Computed values

Formula & Symmetry & Case & experiment & Functional & Remark & Result \\
\hline
Cs3YF6 & Fm-3m & - & Cs3YF6 (I4/mmm): volume 23.21 Å³/atom (diffraction) & DFT-r2SCAN & - & mean atomic volume 24 A^3/atom \\
Pt$_{5}$Zn & P4/mmm & - & - & DFT-r2SCAN & - & formation energy from the elements -0.2 eV/atom \\
Cd$_{3}$Mg$_{2}$STe$_{4}$ & Cm & - & - & DFT-HSE06 & - & theoretical minimum direct energy gap 1.975 eV; arithmetic mean of the Voigt and Reuss shear moduli 14.98 GPa; VRH-averaged elastic modulus E 40.08 GPa; ν$_{H}$ 0.338; polycrystalline longitudinal sound velocity 3.586 km s⁻¹; transverse wave speed c$_{T}$ in a polycrystalline solid 1.774 km s⁻¹ \\
SrLaCuS3 & Cmcm & +1.6% uniaxial strain along [010] & unstrained SrLaCuS3 (alloy, Pnma): band gap 1.86 eV (diffuse reflectance) & DFT-HSE06 & - & theoretical minimum direct energy gap 2.553 eV \\
Pt$_{4}$Ni$_{4}$Ga & I4/mmm & - & - & WC & - & net magnetic moment μ 0.2 μ_B/atom \\
Sr$_{3}$Ga$_{3}$Ge$_{2}$TaO$_{14}$ & P321 & +3% isotropic strain within the (0001) plane & - & r2SCAN+D3(BJ) & doubtful & reciprocal of the direction-averaged inverse hole effective mass 3.023 m₀ \\
Y$_{2}$MnCo$_{3}$ & R-3m & - & - & DFT (LDA) & - & mean atomic volume 14 A^3/atom \\
AgNiI$_{4}$ & C2 & - & - & PET-OMat-S (machine-learned potential) & doubtful & bulk modulus B 6 GPa \\